Task: estimate the MACE-MPA-0 (machine-learned potential) result for Mn2S4Sn (Cmmm) (+0.75% shear, axes [010] and [100]).
Answer: frequency of the lowest Γ-point optical mode (negative values denote imaginary frequencies) 70.87 1/cm

Task: estimate the PET-OMAD-S+D3(BJ) (machine-learned potential) result for AgCsMgS2 (Cmme) ((010) in-plane biaxial strain of -1.5%).
Answer: strain energy E_s 1.949 meV per atom and mean in-plane stress σ_∥ (positive = tensile) -0.872 GPa

Q: What does SevenNet-l3i5 (machine-learned potential) give for Al2Ca3GaNbO14Si2 (C2)?
A: The VRH shear modulus G is 38.08 GPa, the Hill-averaged Young's modulus is 101.2 GPa, the ω_max(Γ) of the simulation cell is 949.6 1/cm, the energy of mixing ΔE_mix (reference states: Ca3Al3Si2NbO14 and Ca3Ga3Si2NbO14, both in space group P321) is 0.713 meV per atom, the Voigt-Reuss-Hill Poisson ratio ν_VRH is 0.329 and the longitudinal sound speed in the polycrystalline material is 6.467 km/s.

Task: estimate the DFT-PBEsol result for F6FeMg (R-3) (+2.4% equibiaxial strain in (0001), other strain components zero).
Answer: frequency of the lowest Γ-point optical mode (negative values denote imaginary frequencies) -164.2 1/cm

Q: What does BEEF-vdW give for Ti2S3Te (P3m1)?
A: The electronic density of states near the Fermi level (within about 0.2 eV) is 0.440 states/eV per atom.

Task: estimate the MACE-MPA-0+D3(BJ) (machine-learned potential) result for CaSbSr (I4/mmm) (P = 6 GPa) (remark: without LO-TO splitting).
Answer: highest phonon wavenumber at q = 0 (without LO–TO splitting) 247 1/cm

Task: estimate the HSE12+SOC result for Ba4Bi2O (I4/mmm).
Answer: cell volume per atom 37.2 Å³ per atom

Q: What does DFT-r2SCAN give for K2Li2SnTe4 (Fmm2) ((001) in-plane biaxial strain of +1.2%)?
A: The frequency of the lowest Γ-point optical mode (negative values denote imaginary frequencies) is 50.04 1/cm, the mean clamped-ion dielectric constant is 5.633 and the mean long-wavelength refractive index is 2.373.

Task: estimate the PET-OMAD-S (machine-learned potential) result for CuHf2Ru (Fm-3m) (ε_[110] = -1.6%, uniaxial).
Answer: cell volume per atom 16.5 Å³ per atom

Task: estimate the DFT-r2SCAN result for Sc2Se3 (Immm) (ε = +1% along [010], all other strain components zero).
Answer: frequency of the lowest Γ-point optical mode (negative values denote imaginary frequencies) 76.77 1/cm

Task: estimate the DFT-r2SCAN result for SnSiGe5C (Pm).
Answer: ω_max(Γ) of the simulation cell 619.2 1/cm and energy of mixing ΔE_mix (reference states: SnSi6C and SnGe6C, both in space group Pm) 9.436 meV per atom

Q: What does r2SCAN+D3(BJ) give for BrS2Sb2ScSe2 (C2/m) (ε = +2% along [010], all other strain components zero)?
A: The strain energy E_s is 3.180 meV per atom and the uniaxial stress (tension positive) is 2.001 GPa.

Q: What does B3LYP give for Hg3Te5Zn2 (Imm2)?
A: The calculated direct gap E_g,dir is 0.860 eV.

As measured, O5Ta2 (Amm2) at ambient pressure has a band gap of 4.0 eV (powder, diffuse reflectance).
Q: What does DFT-HSE06 give for O5Ta2 (C2/m) (P = 3 GPa)?
A: The calculated direct gap E_g,dir is 3.601 eV.

Q: What does DFT-PBEsol give for GaHfScZn (P4mm)?
A: The resistivity ρ at 300 K is 34.7 micro-ohm cm.

Task: estimate the DFT (LDA) result for RbAg2YCl6 (R-3).
Answer: calculated direct gap E_g,dir 2.947 eV

Task: estimate the DFT-PBEsol result for CdGeNa2Se2Te2 (C2) (keeping the Ag2CdGeTe2Se2 lattice) (remark: without LO-TO splitting).
Answer: highest phonon wavenumber at q = 0 (without LO–TO splitting) 283 1/cm

Q: What does HSE06+BSE give for Ca2GeO8SiSr2 (C2)?
A: The index of refraction n at a wavelength of 589 nm accounting for electron-hole attraction is 1.840.

Task: estimate the r2SCAN+D3(BJ) result for HfMoS3Te (P3m1) (P = 3 GPa).
Answer: volume change -5.950 %

Q: What does DFT-PBEsol give for GaLa2Pd (Amm2) (remark: doubtful)?
A: The resistivity ρ at 300 K is 204.5 micro-ohm cm.

Q: What does DFT (LDA) give for HgSSe2Zn2 (P3m1)?
A: The formation energy is -0.54 eV/atom.

Q: What does DFT-r2SCAN give for AgAsIn2Se2 (I-4m2) (keeping the AgIn2PSe2 lattice) (remark: doubtful: the gap is so narrow that the bands may be crossed or inverted)?
A: The calculated E_g is 0.14 eV.

Q: What does r2SCAN+D3(BJ)-ATM give for Ba2CuFO2 (R-3m)?
A: The cell volume per atom is 21.2 Å³ per atom.

Q: What does SevenNet-0 (machine-learned potential) give for CuF6Te (Fm-3m) (remark: without LO-TO splitting)?
A: The highest phonon wavenumber at q = 0 (without LO–TO splitting) is 443 1/cm.

Task: estimate the DFT-r2SCAN result for PbCdSn2TeSe3 (Pmmm).
Answer: electronic density of states near the Fermi level (within about 0.4 eV) 0.084 states/eV per atom, ω_max(Γ) of the simulation cell 138.1 1/cm and energy of mixing ΔE_mix (reference states: PbCdSn2Se4 and PbCdSn2Te4, both in space group Pmmm) 12.71 meV per atom

Task: estimate the DFT (LDA) result for GeSn (R-3m).
Answer: electronic density of states near the Fermi level (within about 0.2 eV) 0.180 states/eV per atom and average Fermi velocity 5.163 10⁵ m/s

Task: estimate the vdW-DF3-opt2 result for Nb3N2 (R-3c).
Answer: electronic density of states near the Fermi level (within about 0.2 eV) 0.522 states/eV per atom

Q: What does DFT-PBEsol give for GeMg2O8SnZn2 (C2/m)?
A: The electron effective mass m* is 0.25 m_0.

In the lab, unstrained SeTi2 (Pnnm) shows a volume of 16.46 Å³/atom (diffraction).
Task: estimate the LAK result for SeTi2 (P6_3/mmc) ((0001) in-plane biaxial strain of -2.4%).
Answer: cell volume per atom 17.6 Å³ per atom

Q: What does WC give for WZnAl2 (I-4m2)?
A: The formation energy is -0.11 eV/atom.

Q: What does r2SCAN+rVV10+SOC give for BiBr6Li2Tl (R-3)?
A: The cell volume per atom is 32.4 Å³ per atom.

Q: What does MACE-MPA-0 (machine-learned potential) give for GaGd3O (Pm-3m) (ε = -3.6% along [001], all other strain components zero) (remark: not the ground state)?
A: The frequency of the lowest Γ-point optical mode (negative values denote imaginary frequencies) is 75.86 1/cm.